How well do first-principles methods describe CsK2Yb(PO4)2 (P-3m1)?

Volume: expt.: 15.63 Å³/atom (293 K, diffraction) | calculated: r2SCAN meta-GGA 15.55 Å³/atom
Lattice constant c: expt.: 7.998 Å (293 K, diffraction) | calculated: r2SCAN meta-GGA 7.921 Å; DFT (PBEsol) 7.582 Å
Lattice constant a: expt.: 5.62 Å (293 K, diffraction) | calculated: r2SCAN meta-GGA 5.605 Å; DFT (PBEsol) 5.74 Å